At the HSE06@PBE level, CsLiO6Ta2 in R32 (on the lattice of RbLiTa2O6) shows a theoretical energy gap of 4.0 eV.
At the PBE level, HfVN2 in P4/mmm shows an atomic volume of 11 Å3/atom.
At the MACE-MPA-0 (machine-learned potential) level, Al2MgO6Zr in Pmma (Pmma order with 67% unlike pairs) shows an atomic volume of 10 Å3/atom.
According to PBEsol, MoRu3Si3Zr2 in Amm2 (-2% uniaxial strain along [100]) has a density of states N(E) averaged over approximately E_F ± 0.2 eV of 0.607 states/eV per atom, a strain-induced change in total energy of 2.906 meV per atom and a uniaxial stress (tension positive) of -2.975 GPa.
At the PBEsol level, Ba2GaTaO6 in P4/mmm (+2.4% biaxial strain in the (100) plane, other dimensions held) shows a lowest ω_opt(Γ) (< 0 if imaginary) of -105.4 cm⁻¹.
According to PBE, Ga3AlSb3As in Amm2 has an atomic volume of 28 Å3/atom.
According to PBEsol, Bi2FeO6Sc in R3 (remark: not the ground state) has a lowest ω_opt(Γ) (< 0 if imaginary) of 83.49 cm⁻¹.
According to GFN1-xTB (tight binding), 2H-tungsten(IV) selenide has an atomic volume of 19 Å3/atom. As measured, WSe2 (P63/mmc) has a volume of 20.15 Å³/atom (diffraction).